Formula  Symmetry  System  Functional  Computed bandgap [eV]  experiment
La2 O6 Pb1 Sn1  No. 148  -  TM  2.28  -
Al2 Pt1 Si1 Sr1  No. 107  -  HISS  0.00  -
Al2 Ga1 P3  No. 156  -  HSEsol  2.15  -
C1 Cs1 F1 O3 Pb1  No. 187  biaxially strained by +1.5% in the (0001) plane  HSE06 hybrid DFT  4.83  unstrained C1 Cs1 F1 O3 Pb1 (P-6m2): band gap 4.1 eV (experimental value quoted from Tran et al. 2014)
Bi1 In2 Ni4 Sb1 Ti4  No. 82  (001) in-plane biaxial strain of -1.5%, no out-of-plane cell relaxation  HSEsol  0.58  -
Ca2 In4 O7 S1  No. 160  -  HSE06 hybrid DFT  2.68  -
K1 Nb1 O4 Rb2  No. 121  -  HSE06 hybrid DFT  4.67  -
pyrochlore Lu2V2O7  -  under 12 GPa  r2SCAN meta-GGA  0.00  -
Hf1 P2 V3  No. 107  biaxially strained by +0.75% in the (110) plane  HSE06 hybrid DFT  0.00  -
Ge2 O6 Sn1  No. 46  keeping the SnSi2O6 lattice  HSE06 hybrid DFT  4.53  -
C1 Ge1 V2  No. 194  under 9 GPa  PBEsol+DMFT  0.00  C1 Ge1 V2 (MAX phase, P63/mmc) at ambient pressure: band gap 0 eV (a metal, no gap)
Ga1 Ni1 Sr1 Zn1  No. 160  -  r2SCAN meta-GGA  0.00  -
Cs2Sr2AsSb  P4mm  -  HSE06 hybrid DFT  1.74  -
PtSn2  I4/mcm  -  HSEsol+SOC  0.00  -
VIr2Zn  P4/mmm  +2% biaxial strain in the (001) plane  r2SCAN+rVV10  0.00  -
SrPdGa  P-6m2  -  HSE06 hybrid DFT  0.00  -